First-principles data

Task: estimate the AM05 result for Co2B (space group I4/mcm) (at 7.5 GPa).
Answer: density of states within about 0.2 eV of the Fermi level 1.051 states/eV per atom, spin polarisation near the Fermi level -50.41 % and largest spin moment on one atom 0.923 μB
As measured, Co2B (I4/mcm) at ambient pressure has an ordered moment of 0.81 μB (single crystal, for Co, magnetometry).

Task: estimate the PET-OMAD-S (machine-learned potential) result for KAlSe2 (space group I-42d, tetragonal) (remark: without LO-TO splitting).
Answer: highest zone-center phonon 373 cm-1

Q: What does optB88-vdW give for Ba2I3Br (space group P-3m1)?
A: The electron effective mass is 0.36 m_e.

Task: estimate the HSE06 hybrid DFT result for Ca2AlNS2 (space group Cmc21, orthorhombic).
Answer: formation energy -1.74 eV/atom